Ru2Co3Ni3 (space group P-4m2) by MS2 (remark: doubtful: it includes the strain energy of another functional's geometry) -> ΔH_f 0.1 eV atom⁻¹
Sb2SSeTe (space group R3m) by r²SCAN+D4 -> average volume per atom 28 Å³/atom
GaAlN2 (space group P3m1) by revPBE+D3(BJ) -> average volume per atom 11 Å³/atom
Sc2InAlO6 (space group R3), R3 order with 54% unlike pairs by LDA -> calculated density 5.044 g/cm^3, mean NN distance 1.970 Å, unit-cell parameter a 5.197 Å, c 27.67 Å
NaNbS3 (space group R3c) by PBEsol0 -> theoretical minimum vertical band gap 2.027 eV
iridium ditelluride (space group Pa-3) by PBEsol -> electronic density of states near the Fermi level (within about 0.4 eV) 0.669 states/eV per atom
Pb2TaSnO6 (space group P4/mmm) by PBE -> average volume per atom 14 Å³/atom
In2Al2NAs3 (space group Pm) by PET-OMat-S (machine-learned potential) -> average volume per atom 22 Å³/atom
lithium calcium germanate (space group I-42m), -1.5% (001) biaxial strain, out-of-plane dimension fixed by r²SCAN+rVV10 -> electron effective mass 0.49 m_e
Ge4SSe2Te (space group Pm), uniaxial strain ε = -2% along [100] by rev-vdW-DF2 -> unit-cell parameter a 4.374 Å, b-axis length 3.951 Å, c 11.16 Å, calculated density 5.235 g/cm^3, mean NN distance 2.554 Å, distance from sulfur to the closest atom in its first coordination shell 2.402 Å
TaNbMo2Ni12 (space group Pmm2), -0.75% biaxial strain in the (001) plane by MACE-MPA-0 (machine-learned potential) -> elastic strain energy 1.621 meV/atom, mean biaxial stress (tension positive) -2.883 GPa
Fe6PdPt (space group P4/mmm) by EAM (force field) (remark: without LO-TO splitting) -> maximum zone-center phonon frequency (no LO-TO splitting) 254 cm⁻¹
IrPt2NiSi4 (space group Pm) by r2SCAN -> electronic density of states near the Fermi level (within about 0.2 eV) 0.226 states/eV per atom
Mo2SeS3, ultrathin sheet by PBE -> theoretical energy band gap 1.6 eV
lithium bismuthide (space group P6_3/mmc), uniaxial strain ε = +0.8% along [11-20] by PBEsol -> frequency of the lowest Γ-point optical mode (negative values denote imaginary frequencies) 37.50 cm⁻¹
AlBNAs (space group R3m), in the AlBNP lattice by PET-OMAD-S (machine-learned potential) (remark: without LO-TO splitting) -> maximum zone-center phonon frequency (no LO-TO splitting) 916 cm⁻¹
HfSn2S6 (space group C2/m), pressure: 6 GPa by HSE06@PBE -> theoretical minimum vertical band gap 1.435 eV
Ga2AlSb3 (space group P63mc) by PBE -> average volume per atom 30 Å³/atom
In2PSb (space group P-4m2) by LDA -> frequency of the lowest Γ-point optical mode (negative values denote imaginary frequencies) 48.04 cm⁻¹
disilicon dinitride oxide (space group Cmc2_1), pressure: 5 GPa by revPBE+D3 -> orientationally averaged effective hole mass (harmonic average) 3.485 m_e
PbGe2C3 (space group P3m1) by r2SCAN -> average volume per atom 14 Å³/atom
ScYAl2O6 (space group R32) by SCAN (remark: doubtful: it includes the strain energy of another functional's geometry) -> ΔH_f -3.6 eV atom⁻¹
L12 Ni3Fe (space group Pm-3m), +3% (001) biaxial strain, out-of-plane dimension fixed by LDA -> net magnetic moment μ 1.2 μB/atom; vs experiment: unstrained Fe0.25Ni0.75 (Pm-3m): saturation moment per atom 1.22 μB (single crystal, 300 K, atomically ordered, volume magnetization)
InAlPSb (space group Pmm2), biaxially strained by +0.75% in the (010) plane by PBE -> elastic strain energy 0.875 meV/atom, mean biaxial stress (tension positive) 0.820 GPa
SrCuHfO4 (space group I4mm) by PBEsol -> electronic density of states near the Fermi level (within about 0.2 eV) 0.094 states/eV per atom
TaSnSSe3, sheet by PBE -> theoretical energy band gap 0.0 eV
cubic double perovskite strontium zinc tungstate, pressure: 4 GPa by PBE -> average volume per atom 13 Å³/atom; vs experiment: Sr2ZnWO6 (Fm-3m) at ambient pressure: volume 12.59 Å³/atom (diffraction)
PbGe3 (space group Cm) by MACE-MPA-0 (machine-learned potential) -> average volume per atom 27 Å³/atom
rhombohedral perovskite lanthanum aluminum oxide by GW (G0W0 from PBEsol) -> theoretical energy band gap 5.7 eV; vs experiment: band gap 5.6 eV (perovskite)
AgAuF4 (space group I4/mcm) by SevenNet-l3i5 (machine-learned potential) -> ΔH_f -1.2 eV atom⁻¹
dhcp palladium, biaxially strained by +2% in the (0001) plane by MEAM (force field) -> frequency of the lowest Γ-point optical mode (negative values denote imaginary frequencies) 67.88 cm⁻¹
Sc2InGaO6 (space group P-6m2) by r2SCAN -> electron effective mass 0.43 m_e